First-principles data

According to r2SCAN, Sc2Mn3Sn (C2/m) has a density of states within about 0.4 eV of the Fermi level of 0.807 states/eV per atom, a spin polarisation near the Fermi level of -40.13 %, a highest zone-centre vibration of the computed cell of 225.2 cm⁻¹ and a largest spin moment on one atom of 3.899 μB.
At the PBEsol level, zinc germanium diarsenide (ZnGeAs2) (R3m) shows a density of states within about 0.2 eV of the Fermi level of 0.159 states/eV per atom and a mean Fermi velocity of 4.843 10⁵ m/s.
At the r2SCAN level, BaTiO3 (Amm2) (+1.12% shear strain between [100] and [001]) shows a lowest optical phonon at the zone centre (negative if imaginary) of 153.0 cm⁻¹, a mean electronic relative permittivity of 5.250 and a long-wavelength refractive index (mean over directions) of 2.291. Measurements on unstrained BaTiO3 (P4mm) find an electronic permittivity of 5.8 (from n squared). Measurements on unstrained BaTiO3 (orthorhombic, Amm2) find a refractive index of 2.395 (at 589 nm, least principal value).
At the r2SCAN level, zinc aluminate spinel (ε_biax = -3% in the (110) plane) (remark: without LO-TO splitting) shows a highest zone-center phonon of 819 cm⁻¹. In the lab, unstrained ZnAl2O4 (Fd-3m) shows a highest zone-centre phonon of 758 cm⁻¹ (single crystal, Raman).
At the r²SCAN+D3(BJ) level, Ge4As3PSe4 (P1) shows a mean distance from P to its 3 nearest neighbours of 2.372 Å.
At the MS2 level, C11b Cr2Al (ε_biax = +0.8% in the (110) plane) shows a computed band gap of 0.00 eV.
According to r²SCAN+D3(BJ), Cs2GaScO4 (P2/m) has a lowest optical phonon at the zone centre (negative if imaginary) of 23.90 cm⁻¹, a mean electronic relative permittivity of 4.322 and a long-wavelength refractive index (mean over directions) of 2.079.
According to r²SCAN+SOC, Cu3Au-type HfPt3 has a density of states within about 0.4 eV of the Fermi level of 0.098 states/eV per atom.
At the HSE06 level, MgAg2SnTe4 (I-4) ([100] axis strained uniaxially by -2.4%) shows a volume of 33.6 Å³ per atom.
According to PET-MAD-S 1.6 (machine-learned potential), In4AuSb5 (I-4) has a formation energy of -0.11 eV per atom.
According to r2SCAN, Ba2Au3Si (Pmm2) has a density of states within about 0.2 eV of the Fermi level of 0.524 states/eV per atom, a shear modulus (Hill average) of 20.57 GPa, a Young's modulus (Hill average) of 54.71 GPa, a Poisson's ratio (Hill average) of 0.330, a longitudinal speed of sound in a polycrystal of 3.024 km/s and a transverse speed of sound in a polycrystal of 1.523 km/s.
According to HSE06, Na2AsPS4 (P1) (+2% uniaxial strain along [001]) has a computed smallest direct gap of 2.411 eV.
According to PBEsol, Ba2TiSnSe6 (Fm-3m) has a volume of 27.2 Å³ per atom.
According to PBEsol, scandium orthoniobate (ScNbO4) (F-43m) has a formation energy of -2.95 eV per atom.
At the r2SCAN level, TaTi3C2N2 (P4/mmm) (fixed HfTi3C2N2 cell) shows a mean distance to the nearest neighbour of 2.174 Å and a mean distance from the Ta site to its 6 nearest neighbours of 2.186 Å.
At the TASK level, monoclinic zinc tungsten oxide ([001] axis strained uniaxially by +1.2%) shows a computed smallest direct gap of 3.761 eV.